- CsCl-type nickel monoaluminide: EAM (force field) compression modulus 100 GPa [experiment: bulk modulus 158 GPa]
- cubic intermetallic Li3Pb (space group Fm-3m): PBE compression modulus 26 GPa
- rhombohedral strontium titanate (space group R3m): PBE compression modulus 130 GPa [experiment: SrTiO3 (perovskite, cubic, Pm-3m): bulk modulus 174.1 GPa (298 K, adiabatic, from single-crystal elastic constants, ultrasonic pulse)]
- tetragonal calcium metatantalate (space group P4_2/mnm): PET-OMat-S (machine-learned potential) compression modulus 173 GPa
- monoclinic WTi3Si4 (tungsten titanium silicide) (space group Pm): PET-OMat-S (machine-learned potential) compression modulus 164 GPa
- monoclinic HfWO4 (hafnium tungsten oxide) (space group Pc): PET-OMAD-S (machine-learned potential) compression modulus 242 GPa
- trigonal InGaAlP3 (indium gallium aluminum phosphide) (space group P3m1): PET-MAD-S 1.6 (machine-learned potential) compression modulus 74 GPa
- vacancy-ordered double perovskite Cs2PdI6: PET-OMat-S (machine-learned potential) compression modulus 7 GPa
- indium phosphide: optB88-vdW compression modulus 60 GPa [experiment: bulk modulus 71.1 GPa]
- rhombohedral zinc germanium nitride (space group R3m): PBE+D3(BJ) compression modulus 151 GPa
- orthorhombic intermetallic Fe4Co3Pt (space group Cmmm): MACE-MPA-0 (machine-learned potential) compression modulus 209 GPa
- palladium: optB88-vdW compression modulus 171 GPa [experiment: bulk modulus 190.9 GPa (fcc)]